Calculated properties

Compound & Space group & Case & Theory & Volume [Å^3/atom] & lab value \\
\hline
MgCd3SeTe3 & P3m1 & -2.4% biaxial strain in the (0001) plane & LDA & 30.4 & - \\
SiBi₄Te₇ & P3̄m1 & - & r²SCAN+rVV10 & 33.2 & - \\
RuIr3O8 & Immm & -2% biaxial strain in the (100) plane & vdW-DF & 10.9 & - \\
ordered Cd₀.₂₅Hg₀.₇₅S₀.₆₂₅Se₀.₃₇₅ & P3m1 & - & PBEsol & 26.6 & - \\
L12 NbCo₃ & Pm3̄m & uniaxially strained by -1.6% along [001] & PET-MAD-S 1.6 (machine-learned potential) & 11.6 & - \\
Si₃As₄ & P4̄3m & - & PBEsol & 21.2 & - \\
B2 CsBr & - & -1.6% (110) biaxial strain & vdW-DF2 & 42.3 & - \\
MgAl2S4 & R-3m & - & vdW-DF3-opt2 & 20.5 & MgAl2S4 (Pnma): volume = 19.10 Å³/atom (diffraction) \\